Relaxed structures from a DFT study of ZnO (P63mc) with Ta on 1.39% of the Zn sites (5.9×10²⁰ cm⁻³); periodic array of neutral dopants, at the undoped r2SCAN lattice

They can include metastable forms, forms that only their symmetry keeps from distorting, and reference structures, such as a clean host or a free molecule. Many lattices were held, and may come from another functional.

A doped cell (72 O, 1 Ta and 71 Zn atoms), relaxed in r2SCAN on the undoped crystal's lattice:
144
Lattice="-9.7064 -5.604 0 -9.7064 5.604 0 0 0 -15.6349" pbc="T T T"
Zn -13.035 -3.651 -15.564
Zn -9.613 -3.651 -15.564
Zn -17.675 -0.895 -15.564
Zn -4.973 -0.895 -15.564
Zn -12.969 1.745 -15.564
Zn -9.68 1.745 -15.564
O -6.463 -3.732 -13.67
O -14.56 -0.934 -13.681
O -11.324 -0.943 -13.67
O -8.089 -0.934 -13.681
O -1.618 -0.934 -13.67
O -6.479 1.872 -13.67
O -9.676 -3.719 -13.601
O -17.765 -0.916 -13.601
O -4.883 -0.916 -13.601
O -12.941 1.833 -13.601
O -9.707 1.833 -13.601
O -3.266 1.885 -13.601
Zn -8.061 -4.654 -12.977
Zn -11.324 -4.597 -13
Zn -16.149 -1.878 -13.001
Zn -6.499 -1.878 -13.001
Zn -3.299 -1.905 -13
Zn -12.948 -1.838 -13.001
Zn -9.701 -1.838 -13.001
Zn -14.582 0.914 -13.001
Zn -11.324 0.902 -12.977
Zn -8.066 0.914 -13.001
Zn -4.881 0.95 -12.977
Zn -9.643 3.699 -13
O -11.324 -4.665 -11.047
O -8.082 -4.666 -11.018
O -12.942 -1.857 -11.037
O -9.706 -1.857 -11.037
O -6.481 -1.873 -11.037
O -3.24 -1.87 -11.047
O -14.569 0.928 -11.037
O -11.324 0.926 -11.018
O -8.079 0.928 -11.037
O -4.86 0.938 -11.018
O -9.702 3.734 -11.047
O -6.461 3.731 -11.037
Zn -12.947 -3.725 -10.419
Zn -9.702 -3.725 -10.419
Zn -6.465 -3.733 -10.394
Zn -17.784 -0.935 -10.419
Zn -14.56 -0.934 -10.396
Zn -11.324 -0.941 -10.394
Zn -8.089 -0.934 -10.396
Zn -4.865 -0.935 -10.419
Zn -1.618 -0.934 -10.441
Zn -12.949 1.859 -10.419
Zn -9.7 1.859 -10.419
Zn -6.477 1.871 -10.394
O -1.618 -0.934 -8.476
O -12.95 -3.728 -8.449
O -9.698 -3.728 -8.449
O -6.462 -3.731 -8.427
O -17.785 -0.931 -8.449
O -14.56 -0.934 -8.428
O -11.324 -0.945 -8.427
O -8.089 -0.934 -8.428
O -4.864 -0.931 -8.449
O -12.944 1.857 -8.449
O -9.704 1.857 -8.449
O -6.48 1.873 -8.427
Zn -3.235 -1.868 -7.865
Zn -1.618 0.934 -7.865
Zn -9.707 3.736 -7.865
Zn -8.084 -4.667 -7.838
Zn -16.176 -1.866 -7.81
Zn -12.944 -1.868 -7.81
Zn -9.704 -1.868 -7.81
Zn -6.472 -1.866 -7.81
Zn -14.558 0.932 -7.81
Zn -11.324 0.929 -7.838
Zn -8.09 0.932 -7.81
Zn -4.858 0.937 -7.838
O -8.074 -4.662 -5.856
O -11.324 -4.646 -5.902
O -3.256 -1.88 -5.902
O -11.324 0.917 -5.856
O -4.868 0.942 -5.856
O -9.685 3.724 -5.902
O -16.168 -1.869 -5.831
O -12.946 -1.859 -5.831
O -9.703 -1.859 -5.831
O -6.48 -1.869 -5.831
O -14.565 0.926 -5.831
O -8.083 0.926 -5.831
Zn -9.69 -3.733 -5.273
Zn -17.784 -0.921 -5.273
Zn -4.864 -0.921 -5.273
Zn -12.936 1.852 -5.273
Zn -9.712 1.852 -5.273
Zn -3.252 1.871 -5.273
Zn -6.466 -3.733 -5.214
Zn -14.56 -0.934 -5.2
Zn -11.324 -0.94 -5.214
Zn -8.089 -0.934 -5.2
Zn -1.618 -0.934 -5.185
Zn -6.476 1.871 -5.214
O -9.732 -3.764 -3.256
O -4.816 -0.942 -3.256
O -3.21 1.84 -3.256
O -12.93 1.904 -3.256
O -9.718 1.904 -3.256
O -8.126 4.662 -3.256
O -6.484 -3.744 -3.231
Zn -3.052 -1.762 -3.156
O -14.56 -0.934 -3.219
O -11.324 -0.919 -3.231
O -8.089 -0.934 -3.219
Zn -1.618 0.722 -3.156
O -6.458 1.86 -3.231
Zn -9.89 3.842 -3.156
Zn -8.104 -4.679 -2.621
Zn -12.93 -1.891 -2.638
Zn -9.718 -1.891 -2.638
Zn -6.445 -1.867 -2.638
Zn -4.838 0.925 -2.621
Zn -14.546 0.956 -2.638
Zn -11.324 0.952 -2.621
Zn -8.103 0.956 -2.638
Zn -6.497 3.737 -2.638
O -1.618 -0.934 -2.03
O -12.937 -1.861 -0.652
O -9.711 -1.861 -0.652
O -6.475 -1.876 -0.652
O -14.568 0.935 -0.652
O -8.08 0.935 -0.652
O -6.467 3.728 -0.652
O -8.104 -4.679 -0.631
O -4.837 0.925 -0.631
O -11.324 0.952 -0.631
O -11.324 -4.657 -0.186
O -3.247 -1.875 -0.186
O -9.695 3.729 -0.186
Ta -1.618 -0.934 -0.061
Zn -6.469 -3.735 -0.007
Zn -14.56 -0.934 -0.022
Zn -11.324 -0.936 -0.007
Zn -8.089 -0.934 -0.022
Zn -6.472 1.869 -0.007

A doped cell (72 O, 1 Ta and 71 Zn atoms), relaxed in r2SCAN on the undoped crystal's lattice:
144
Lattice="-9.7064 -5.604 0 -9.7064 5.604 0 0 0 -15.6349" pbc="T T T"
Zn -13.044 -3.641 -15.61
Zn -9.599 -3.64 -15.609
Zn -17.656 -0.893 -15.61
Zn -11.321 -0.927 -15.633
Zn -4.987 -0.893 -15.61
Zn -12.971 1.727 -15.609
Zn -9.673 1.727 -15.61
Zn -16.182 1.862 -15.633
O -1.619 -0.933 -13.872
O -9.709 -3.747 -13.67
O -6.472 -3.737 -13.666
O -14.56 -0.934 -13.68
O -11.324 -0.933 -13.666
O -8.089 -0.934 -13.68
O -4.843 -0.93 -13.671
O -12.934 1.876 -13.67
O -9.715 1.876 -13.671
O -6.47 1.867 -13.667
O -3.233 1.857 -13.671
O -8.099 4.673 -13.671
Zn -8.077 -4.663 -12.993
Zn -11.325 -4.551 -12.952
Zn -16.161 -1.872 -13.013
Zn -12.946 -1.852 -13.012
Zn -9.702 -1.852 -13.012
Zn -6.487 -1.872 -13.012
Zn -3.339 -1.927 -12.952
Zn -14.571 0.922 -13.012
Zn -11.324 0.921 -12.993
Zn -8.077 0.922 -13.013
Zn -4.865 0.941 -12.993
Zn -9.603 3.676 -12.952
O -12.945 -1.878 -11.053
O -9.71 -1.877 -11.052
O -6.464 -1.861 -11.053
O -14.553 0.941 -11.052
O -8.101 0.941 -11.053
O -6.483 3.743 -11.053
O -8.095 -4.671 -11.039
O -3.221 -1.857 -11.04
O -11.327 0.94 -11.039
O -4.853 0.934 -11.039
O -1.62 0.916 -11.04
O -9.726 3.747 -11.04
Zn -9.705 -3.734 -10.387
Zn -6.469 -3.731 -10.417
Zn -17.795 -0.929 -10.387
Zn -14.563 -0.932 -10.421
Zn -11.328 -0.938 -10.417
Zn -8.092 -0.932 -10.421
Zn -4.858 -0.929 -10.387
Zn -12.943 1.866 -10.387
Zn -9.711 1.866 -10.387
Zn -6.479 1.872 -10.416
Zn -3.242 1.87 -10.387
Zn -1.621 -0.932 -10.349
O -14.563 -0.932 -8.452
O -8.092 -0.932 -8.452
O -9.721 -3.74 -8.422
O -6.477 -3.736 -8.449
O -11.328 -0.929 -8.449
O -4.846 -0.939 -8.422
O -1.621 -0.932 -8.388
O -12.946 1.883 -8.422
O -9.709 1.882 -8.422
O -6.472 1.868 -8.449
O -3.228 1.864 -8.422
O -8.102 4.666 -8.422
Zn -11.328 -4.666 -7.766
Zn -8.09 -4.666 -7.823
Zn -12.945 -1.86 -7.829
Zn -9.711 -1.86 -7.829
Zn -6.48 -1.869 -7.829
Zn -3.241 -1.866 -7.766
Zn -14.569 0.933 -7.829
Zn -11.328 0.933 -7.823
Zn -8.087 0.933 -7.829
Zn -4.859 0.938 -7.823
Zn -9.709 3.737 -7.767
Zn -6.47 3.735 -7.829
O -16.173 -1.869 -5.85
O -12.941 -1.865 -5.85
O -9.705 -1.865 -5.851
O -6.473 -1.87 -5.85
O -14.561 0.931 -5.851
O -8.085 0.931 -5.85
O -8.082 -4.667 -5.843
O -3.229 -1.865 -5.766
O -11.323 0.927 -5.843
O -4.858 0.937 -5.842
O -1.617 0.927 -5.766
O -9.711 3.739 -5.768
Zn -12.966 -3.719 -5.242
Zn -9.681 -3.719 -5.242
Zn -17.767 -0.922 -5.243
Zn -14.558 -0.935 -5.244
Zn -11.323 -0.943 -5.241
Zn -8.088 -0.935 -5.244
Zn -4.88 -0.921 -5.242
Zn -12.944 1.837 -5.242
Zn -9.703 1.837 -5.243
Zn -16.169 1.871 -5.241
Zn -6.478 1.872 -5.241
Zn -11.323 4.669 -5.179
O -14.557 -0.936 -3.259
O -11.321 -0.94 -3.255
O -8.086 -0.935 -3.259
O -16.171 1.868 -3.255
O -6.473 1.869 -3.255
O -12.962 -3.722 -3.236
O -9.682 -3.722 -3.236
O -17.769 -0.924 -3.236
O -4.875 -0.924 -3.236
O -12.942 1.84 -3.236
O -9.702 1.84 -3.236
O -11.322 4.669 -3.045
Zn -11.322 -4.596 -2.795
Zn -13.005 3.697 -2.795
Zn -9.639 3.697 -2.793
Zn -16.152 -1.879 -2.646
Zn -6.492 -1.88 -2.646
Zn -12.942 -1.844 -2.646
Zn -9.7 -1.844 -2.646
Zn -17.774 0.943 -2.639
Zn -14.578 0.917 -2.646
Zn -11.322 0.911 -2.639
Zn -8.067 0.917 -2.646
Zn -4.87 0.944 -2.64
O -6.48 -1.89 -0.658
O -12.927 -1.849 -0.658
O -9.715 -1.849 -0.657
O -14.58 0.932 -0.657
O -8.064 0.932 -0.658
O -6.457 3.715 -0.658
O -17.813 0.921 -0.648
O -4.831 0.921 -0.649
O -1.614 0.873 -0.611
O -11.322 0.956 -0.648
O -12.887 3.764 -0.611
O -9.757 3.765 -0.613
Ta -11.322 4.669 -0.108
Zn -14.556 -0.936 -0.014
Zn -8.085 -0.936 -0.014
Zn -6.462 1.863 0.001
